When TiZn12 (space group I4/mmm) is calculated with a learned potential, Reuss's bound at 300 K, on a structure that the potential relaxed and DFT didn't, the K_R (300 K, MLIP) is 83.8 GPa.

When Ga3CdEr (space group Imma) is calculated with a learned potential, Reuss's bound at 300 K, on a structure that the potential relaxed and DFT didn't, the K_R (300 K, MLIP) is 69.5 GPa.

We ran a learned potential, Reuss's bound at 300 K, on a structure that the potential relaxed and DFT didn't on PdLa3Br3 (space group I4132) and found that its K_R (300 K, MLIP) is 30.1 GPa.

We ran a learned potential, Reuss's bound at 300 K, on a structure that the potential relaxed and DFT didn't on Ba4MgRh6Sb6 (space group Im-3m) and found that its K_R (300 K, MLIP) is 71.3 GPa.

We ran a learned potential, Reuss's bound at 300 K, on a structure that the potential relaxed and DFT didn't on BiRhDy (space group P-62m) and found that its K_R (300 K, MLIP) is 101 GPa.

When Na2AuSb (space group Cmcm) is calculated with PET-OMAD, Reuss's bound at 300 K (on a structure that the potential relaxed and DFT didn't), the K_R (300 K, MLIP) is 25 GPa.

We ran a learned potential, Reuss's bound at 300 K, on a structure that the potential relaxed and DFT didn't on Ir3Ti2Zr3N (space group P63/mcm) and found that its K_R (300 K, MLIP) is 206.5 GPa.

When IrZr3Te3 (space group P63/m) is calculated with a learned potential, Reuss's bound at 300 K, on a structure that the potential relaxed and DFT didn't, the K_R (300 K, MLIP) is 45 GPa.

When Ir7Mg4Ge6 (space group Im-3m) is calculated with a learned potential, Reuss's bound at 300 K, on a structure that the potential relaxed and DFT didn't, the K_R (300 K, MLIP) is 170.3 GPa.

We ran a learned potential, Reuss's bound at 300 K, on a structure that the potential relaxed and DFT didn't on Cd14Cu3La2 (space group R-3m) and found that its K_R (300 K, MLIP) is 69.5 GPa.

When Zn12Li (space group I4/mmm) is calculated with a learned potential, Reuss's bound at 300 K, on a structure that the potential relaxed and DFT didn't, the K_R (300 K, MLIP) is 60.7 GPa.

We ran a learned potential, Reuss's bound at 300 K, on a structure that the potential relaxed and DFT didn't on MgIrAl (space group F-43m) and found that its K_R (300 K, MLIP) is 108.9 GPa.

When FeLiO2 (disordered rock salt, Fm-3m) is measured, the bulk modulus is 152.8 GPa (300 K, synchrotron powder XRD). When γ-FeLiO2 is calculated with a learned potential, Reuss's bound at 300 K, on a structure that the potential relaxed and DFT didn't, the K_R (300 K, MLIP) is 123.2 GPa.

When TcY2Lu (space group Pnma) is calculated with a learned potential, Reuss's bound at 300 K, on a structure that the potential relaxed and DFT didn't, the K_R (300 K, MLIP) is 62.8 GPa.

We ran PET-OMat, Reuss's bound at 300 K (on a structure that the potential relaxed and DFT didn't) on YCoC (space group P42/mmc) and found that its K_R (300 K, MLIP) is 138 GPa.

When Ni4ScH4 (space group I4/m) is calculated with PET-OMAD, Reuss's bound at 300 K (on a structure that the potential relaxed and DFT didn't), the K_R (300 K, MLIP) is 116 GPa.

We ran PET-OMat, Reuss's bound at 300 K, on a structure that the potential relaxed and DFT didn't on Co2NiTeO6 (space group R-3) and found that its K_R (300 K, MLIP) is 104.4 GPa.

When Li3MoF6 (space group R3) is calculated with a learned potential, Reuss's bound at 300 K, on a structure that the potential relaxed and DFT didn't, the K_R (300 K, MLIP) is 52.3 GPa.

We ran a learned potential, Reuss's bound at 300 K, on a structure that the potential relaxed and DFT didn't on LuB2C2 (space group P4/mbm) and found that its K_R (300 K, MLIP) is 166.3 GPa.

When AgCaSb (space group Pnma) is calculated with a learned potential, Reuss's bound at 300 K, on a structure that the potential relaxed and DFT didn't, the K_R (300 K, MLIP) is 55.5 GPa.

Measurements on MgY (Pm-3m) find a bulk modulus of 42 GPa (Voigt average from measured stiffnesses). We ran PET-OMAD, Reuss's bound at 300 K, on a structure that the potential relaxed and DFT didn't on MgY (space group Pm-3m) and found that its K_R (300 K, MLIP) is 39.1 GPa.

We ran a learned potential, Reuss's bound at 300 K, on a structure that the potential relaxed and DFT didn't on Mo3NaTe3 (space group P63/m) and found that its K_R (300 K, MLIP) is 32.7 GPa.

We ran a learned potential, Reuss's bound at 300 K, on a structure that the potential relaxed and DFT didn't on AgRb5Sb2 (space group R-3m) and found that its K_R (300 K, MLIP) is 13.3 GPa.

When Ni11P5 (space group P1) is calculated with PET-OMAD, Reuss's bound at 300 K (on a structure that the potential relaxed and DFT didn't), the K_R (300 K, MLIP) is 179 GPa.